Simulation summary

PdInSb$_4$ (P4/mmm), in the PdAgSb$_4$ lattice by HSE06 -> D(E) averaged from about 0.2 eV below to about 0.2 eV above E$_F$ 0.434 states/eV per atom
Mg$_2$Zn$_2$SiGeO$_8$ (Cm), at 16 gigapascals by HSE06@PBE -> theoretical bandgap energy 4.21 eV
Ti$_4$ZnSiC$_2$ (P-6m2) by PBEsol -> heat of formation -0.75 eV per atom
Cs2KInCl4 (Cm) by M08-SO -> theoretical bandgap energy 5.69 eV
Sr$_6$ZnIn (Cmmm) by HSEsol -> D(E) averaged from about 0.2 eV below to about 0.2 eV above E$_F$ 0.588 states/eV per atom
SrAuGe$_2$ (Cmcm), (001) plane strained biaxially by +2%, remaining dimensions unchanged by BEEF-vdW -> D(E) averaged from about 0.2 eV below to about 0.2 eV above E$_F$ 0.381 states/eV per atom
Zr2HfS2Se4 (P3m1), -1.5% biaxial strain in the (0001) plane by HSE06 -> theoretical bandgap energy 0.74 eV
Hf$_2$V$_2$SiGe (I4mm) by PET-OMat-S (machine-learned potential) -> shear modulus (VRH average) 77.29 GPa, E$_{Hill}$ 199.3 GPa, elastic tensor component C$_{11}$ 205.1 GPa, elastic tensor component C$_{12}$ 162.2 GPa, elastic tensor component C$_{13}$ 95.70 GPa, elastic tensor component C$_{33}$ 305.3 GPa
Co$_3$Al$_2$ (R-3m), -1.6% uniaxial strain parallel to [0001] by r2SCAN -> D(E) averaged from about 0.2 eV below to about 0.2 eV above E$_F$ 0.527 states/eV per atom, electron spin polarization in an energy window around E$_F$ -30.98 %, maximum local spin moment 1.242 Bohr magnetons, strain energy 2.856 meV/atom, axial stress under uniaxial loading (tensile positive) -4.544 GPa
Fe3PtNi4 (Pmmm), -1% uniaxial strain along [100] by PET-OMat-S (machine-learned potential) -> strain energy 0.954 meV/atom, axial stress under uniaxial loading (tensile positive) -2.587 GPa
InAl4PSb4 (I-4), at 1 GPa by GW (G₀W₀@HSE06) -> theoretical bandgap energy 1.83 eV
zirconium tin carbide (P6$_3$/mmc), in the Zr$_2$GeC lattice by MACE-MPA-0 (machine-learned potential) -> shear modulus (VRH average) 107.4 GPa, E$_{Hill}$ 281.4 GPa, elastic tensor component C$_{11}$ 348.0 GPa, elastic tensor component C$_{12}$ 174.4 GPa, elastic tensor component C$_{13}$ 194.3 GPa, elastic tensor component C$_{33}$ 411.9 GPa [observed: unstrained Zr2SnC (P63/mmc): Young's modulus 178 GPa]
SrIr$_2$O$_6$ (P-31m), +0.75% uniaxial strain parallel to [0001] by MACE-MPA-0 (machine-learned potential) -> mean atomic volume 14.7 Å^3/atom
TlInCl$_6$ (C2), -2.4% equibiaxial strain in (001) by r2SCAN+D3(BJ) -> mean atomic volume 26.2 Å^3/atom
Nb$_3$GeO$_6$ (P6$_3$22), +0.8% equibiaxial strain in (0001) by SevenNet-l3i5 (machine-learned potential) -> strain energy 1.514 meV/atom, average in-plane normal stress (+ tensile, − compressive) 2.225 GPa
RuPN (Cm) by r2SCAN -> crystal density 6.990 g/cm3, ⟨d$_{NN}$⟩ 1.834 angstrom, lattice constant a 9.087 angstrom, cell parameter along the b axis 5.644 angstrom, length of lattice vector c 5.411 angstrom, angle between the a and c axes of the conventional cell 90.25 deg